{"compound": "CrWO3F", "space_group": "C2", "method": "r²SCAN+U", "cell volume per atom [A^3/atom]": 11}
{"compound": "Cr2VO6", "space_group": "P-1", "method": "r²SCAN+U", "remark": "the magnetic order is undecided", "maximum local moment m_max [μB]": 2.34, "Js [T]": 0.56, "magnetic energy difference ΔE = E_other − EFM (lowest-energy other order) [meV per magnetic atom]": 0.0}
{"compound": "Na2CoS2", "space_group": "P-4m2", "method": "r2SCAN", "maximum local moment m_max [μB]": 2.27, "Js [T]": 0.00, "magnetic energy difference ΔE = E_other − EFM (lowest-energy other order) [meV per magnetic atom]": -100}
{"compound": "FeScO3", "space_group": "R3m", "method": "r²SCAN+U+rVV10", "maximum local moment m_max [μB]": 3.80, "Js [T]": 0.00, "magnetic energy difference ΔE = E_other − EFM (lowest-energy other order) [meV per magnetic atom]": -214, "expt.": "FeScO3 (R3c): ordered moment 3.71 μB (for Fe, roughly, at 5 K)"}
{"compound": "Ca2Pt9B6", "space_group": "R-3m", "method": "r2SCAN", "cell volume per atom [A^3/atom]": 15}
{"compound": "ZnGa2GeN4", "space_group": "I-42m", "method": "r²SCANh", "calculated energy band gap [eV]": 2.9, "expt.": "ZnGa2GeN4 (alloy, P63mc): band gap 3.02 eV"}
{"compound": "RbNaS", "space_group": "P4/nmm", "method": "PBE", "mass per unit volume [g cm⁻³]": 2.72, "E_hull (compound itself excluded from the hull) [meV/atom]": -23, "atomisation energy per atom [eV atom⁻¹]": 2.71}
{"compound": "FeF4", "space_group": "C2/c", "method": "r²SCAN+U", "cell volume per atom [A^3/atom]": 14}